First-principles data

We ran r²SCAN on Ag2GeO3 (space group P2_12_12_1, #19) and found that its mean atomic volume is 14.3 Å³ per atom.
When alpha-TiO (space group C2/m) is calculated with r²SCAN, the mean atomic volume is 10.7 Å³ per atom. In experiments on it, the volume is 10.80 Å³/atom (diffraction).
When BaRu4Sn6 intermetallic (space group I-42m, #121) is calculated with r2SCAN+rVV10, the mean atomic volume is 21.8 Å³ per atom.
We ran HSE on SrAl2SiO3N2 (space group P2_12_12_1, #19) and found that its mean atomic volume is 12.5 Å³ per atom.
When Ag8GeS6 (space group Pna2_1, #33) is calculated with r²SCAN, the mean atomic volume is 20.1 Å³ per atom. Measurements on it find a volume of 19.99 Å³/atom (diffraction).
When Zr3GeN (space group Cmcm, #63) is calculated with r²SCAN, the mean atomic volume is 16.9 Å³ per atom.
When Hf6PtC4 (hafnium platinum carbide) (space group C2/m, #12) is calculated with r2SCAN+rVV10, the mean atomic volume is 15.0 Å³ per atom.
We ran r²SCAN on MnSc2S4 (space group Fd-3m) and found that its mean atomic volume is 21.3 Å³ per atom. Measurements on it find a volume of 21.30 Å³/atom (diffraction).
When BaY2CoO5 (barium yttrium cobalt oxide) (space group Imm2, #44) is calculated with r2SCAN+U, the mean atomic volume is 13.8 Å³ per atom. Measurements on BaY2CoO5 (Pnma) find a volume of 13.78 Å³/atom (diffraction).
When Re12Os17 intermetallic (space group I-43m, #217) is calculated with r²SCAN, the mean atomic volume is 14.7 Å³ per atom.
We ran r²SCAN on Y4NiMn3O12 (yttrium nickel manganese oxide) (space group P-1, #2) and found that its mean atomic volume is 11.0 Å³ per atom.
When SnH6S2Cl6 (space group P321, #150) is calculated with r2SCAN+rVV10, the mean atomic volume is 17.8 Å³ per atom.
We ran r²SCAN on NiSnO3 (nickel tin oxide) (space group R-3, #148) and found that its mean atomic volume is 11.1 Å³ per atom.
We ran r²SCAN on Mn2Pd4AlSn intermetallic (space group R-3m, #166) and found that its mean atomic volume is 15.4 Å³ per atom.
When MnCoGe (space group Pnma) is calculated with r²SCAN, the mean atomic volume is 13.0 Å³ per atom.
We ran r²SCAN on Y4GeS3 (space group R-3m, #166) and found that its mean atomic volume is 22.4 Å³ per atom.
We ran r2SCAN+U on pyrochlore Y2Ge2O7 and found that its mean atomic volume is 11.1 Å³ per atom. Experiment gives Y2Ge2O7 (P43212) a volume of 13.01 Å³/atom (295 K, diffraction).
When MgAgSb (magnesium silver antimonide) (space group I-4c2, #120) is calculated with r²SCAN, the mean atomic volume is 22.4 Å³ per atom. In experiments on MgAgSb (I-4c2), the volume is 22.27 Å³/atom (diffraction).
We ran r²SCAN on Co5B2P (space group I4/mcm, #140) and found that its mean atomic volume is 9.1 Å³ per atom.
When BaNi2Si2 (barium nickel silicide) (space group I4/mmm, #139) is calculated with r²SCAN, the mean atomic volume is 19.5 Å³ per atom. As measured, BaNi2Si2 (Cmcm) has a volume of 19.70 Å³/atom (diffraction).
When PrGaO3 (praseodymium gallium oxide) (space group Pnma, #62) is calculated with r²SCAN, the mean atomic volume is 11.7 Å³ per atom.
When SrTcN3 (space group C2/c) is calculated with r²SCAN, the mean atomic volume is 16.6 Å³ per atom.
When HfTi5C5 (hafnium titanium carbide) (space group C2/m, #12) is calculated with r²SCAN, the mean atomic volume is 11.6 Å³ per atom.
When SrHg2In2 intermetallic (space group I4/mmm, #139) is calculated with r²SCAN, the mean atomic volume is 27.3 Å³ per atom.
When Na2SrSn4 intermetallic (space group C2/c, #15) is calculated with r²SCAN, the mean atomic volume is 30.4 Å³ per atom. Measurements on it find a volume of 30.15 Å³/atom (293 K, diffraction).
When K2Ce2Se5 (potassium cerium selenide) (space group Cmce, #64) is calculated with r2SCAN+rVV10, the mean atomic volume is 28.1 Å³ per atom.
We ran r²SCAN on gamma-Zn3(PO4)2 (space group P2_1/c, #14) and found that its mean atomic volume is 12.3 Å³ per atom. When Zn3(PO4)2 (C2/c) is measured, the volume is 12.80 Å³/atom (diffraction).
When Nb2SnB (niobium tin boride) (space group P6_3/mmc, #194) is calculated with r2SCAN+rVV10, the mean atomic volume is 16.3 Å³ per atom.
We ran HSE06+D3 on BiClF8 (space group P-1, #2) and found that its mean atomic volume is 15.9 Å³ per atom. Experiment gives it a volume of 15.43 Å³/atom (diffraction).
When HfZr3 intermetallic (space group P6_3/mmc, #194) is calculated with GGA-PBEsol, the mean atomic volume is 22.3 Å³ per atom.
When K2TeO3 (space group P-3) is calculated with r²SCAN, the mean atomic volume is 20.1 Å³ per atom. When it is measured, the volume is 20.11 Å³/atom (diffraction).
We ran optB86b-vdW on AgCu2SbS4 (space group I-42m, #121) and found that its mean atomic volume is 20.9 Å³ per atom.